{"compound": "Ge1 Ti1", "space_group": "F4̄3m", "system": "at the lattice parameters of SnGe", "method": "MACE-MPA-0 (machine-learned potential)", "bulk modulus [GPa]": 30}
{"compound": "ordered Ga₀.₅Al₀.₅Bi", "space_group": "P3m1", "system": "at the lattice parameters of GaAlSb₂", "method": "r²SCAN", "bulk modulus [GPa]": 67}
{"compound": "gamma-TiAl", "experiment": "TiAl (γ, P4/mmm): bulk modulus = 110 GPa (298 K)", "method": "r²SCAN", "bulk modulus [GPa]": 122}
{"compound": "Au1 Co1 Cu1", "space_group": "P3m1", "method": "MACE-MPA-0 (machine-learned potential)", "bulk modulus [GPa]": 144}
{"compound": "chalcopyrite CdSnSb₂", "method": "GGA-PBEsol", "bulk modulus [GPa]": 43}
{"compound": "Mg6 O12 S1 W1", "space_group": "R3̄", "method": "PET-OMAD-S (machine-learned potential)", "bulk modulus [GPa]": 147}
{"compound": "ordered AlP₀.₈As₀.₂", "space_group": "R3m", "method": "PET-MAD-S 1.6 (machine-learned potential)", "bulk modulus [GPa]": 77}
{"compound": "ordered SnS₁.₂₅Te₀.₇₅", "space_group": "Cm", "method": "PET-OMat-S (machine-learned potential)", "bulk modulus [GPa]": 33}
{"compound": "Al7 Mo1 Rh3 W1", "space_group": "P312", "method": "MACE-MPA-0 (machine-learned potential)", "bulk modulus [GPa]": 159}
{"compound": "N1 Nb1", "space_group": "Fm3̄m", "experiment": "bulk modulus = 348 GPa", "method": "vdW-DF-cx", "bulk modulus [GPa]": 331}
{"compound": "Be2 Cd1 Hg1 S4", "space_group": "P3m1", "method": "PET-OMat-S (machine-learned potential)", "bulk modulus [GPa]": 63}
{"compound": "Ru6GaSn", "space_group": "P-6m2", "method": "SevenNet-l3i5 (machine-learned potential)", "bulk modulus [GPa]": 244}